Within DFT (r2SCAN), Fe$_2$Ta$_4$N [No. 227] is found to have a bulk modulus B of 240 GPa. The (22-1) surface of AgSn2Sb3 [Cc] was studied in r2SCAN+rVV10, where its specific surface energy equals 0.56 J/m^2. MgBi$_2$O$_4$ [No. 12] was studied in DD-RSH-CAM with spin-orbit coupling, where its calculated band gap equals 3.92 eV. ScAg$_8$As$_7$Se$_{16}$ [No. 2] was studied in r2SCANh, where its calculated band gap equals 1.04 eV. Hf3CuN [Cmcm] was studied in DFT (r2SCAN), where its net spin moment equals 0.00 Bohr magnetons per atom. Within DFT (r2SCAN), Nb$_7$CrSi$_8$O$_{32}$ [No. 121] is found to have a bulk modulus B of 224 GPa. Within DD-r2SCANH with spin-orbit coupling, AlZn$_2$AgTe$_4$ [No. 121] is found to have a DD-r²SCANH E$_g$(min. direct) − E$_g$(fundamental) of 0.00 eV. The (0001) face of GaPdBa$_2$ [No. 160] was studied in r2SCAN+rVV10, where its specific surface energy equals 0.27 J/m^2. Within optB86b-vdW, SnCa$_8$N$_2$ [No. 71] is found to have an average volume per atom of 27.4 Å³/atom. In experiments on KAsSe2 (P1), the volume is 30.79 Å³/atom (diffraction). KAsSe2 [Cc] was studied in r2SCAN+rVV10, where its average volume per atom equals 30.3 Å³/atom. Experiment gives NiNb2O6 (columbite-type orthorhombic, Pbcn) a band gap of 2.2 eV. Within hybrid DFT (HSE06), nickel(II) niobate (NiNb$_2$O$_6$) [No. 136] is found to have a calculated smallest direct band-gap energy E$_g$,dir of 3.67 eV, a D$_{calc}$ of 5.59 g/cm^3 and an energy relative to the most stable decomposition products of 27 meV/atom. Within DFT (r2SCAN), the (101) surface of Ti3Si [P42/n] is found to have an electron work function of 3.85 eV. Within the study of doping limits (r2SCAN, against HSE06's band edges), Nb$_2$Mg$_3$O$_8$ [No. 12] is found to have an n-type Fermi-level pinning position below the conduction band edge of 0.80 eV and a VBM-referenced Fermi energy at the hole-doping limit of 1.80 eV. In experiments on Cu2ZnGeS4 (I-42m), the band gap is 2.25 eV (stannite, 300 K, direct). stannite Cu2ZnGeS4 [I-42m] was studied in hybrid DFT (HSE06), where its calculated band gap equals 1.67 eV. Within DFT (r2SCAN), Ga$_3$YS$_6$ [No. 148] is found to have a net spin moment of 0.00 Bohr magnetons per atom. Within RPBE, the (010) face of Fe$_4$SrNaAs$_4$ [No. 65] is found to have a ΔE_H (RPBE) of 0.08 eV, an OH adsorption energy (RPBE) of -1.23 eV and a difference in adsorption energy (H minus OH) calculated with the RPBE functional of 1.31 eV. Within r2SCAN+rVV10, Bi$_2$SnHg [No. 122] is found to have a D$_{calc}$ of 8.11 g/cm^3, an energy relative to the most stable decomposition products of 145 meV/atom, an E$_{coh}$ of 2.18 eV per atom and a N(E$_F$) of 0.14 per eV per atom. AuRuTe4 [P2/m] was studied in DFT (r2SCAN), where its average volume per atom equals 27.1 Å³/atom. Si$_3$As$_4$ [No. 215] was studied in DFT (r2SCAN), where its net spin moment equals 0.00 Bohr magnetons per atom. Within hybrid DFT (HSE06), Hf$_4$BaN$_6$ [No. 63] is found to have a calculated smallest direct band-gap energy E$_g$,dir of 1.25 eV and a calculated band-gap energy (incl. SOC) of 1.24 eV. Within DFT (r2SCAN), the (111) face of HfNi$_2$Ge [No. 225] (no spin) is found to have a specific surface energy of 1.70 J/m^2. Within r2SCAN+rVV10, Ag3BiTe3 [R-3] is found to have a net spin moment of 0.00 Bohr magnetons per atom. As measured, HfCl4 (P2/c) has a volume of 27.35 Å³/atom (diffraction). hafnium(IV) chloride (HfCl$_4$) [No. 13] was studied in r2SCAN+rVV10, where its average volume per atom equals 26.8 Å³/atom. a (001)-oriented RbNdTe4 surface [P4/nbm, #125] (atoms: as cut) was studied in HSE06, as a correction to r2SCAN+rVV10 (remark: 4f levels left out), where its HSE06 ionisation potential (IP) equals 1.07 eV and its depth of the HSE06 conduction band minimum below the vacuum level equals 0.28 eV.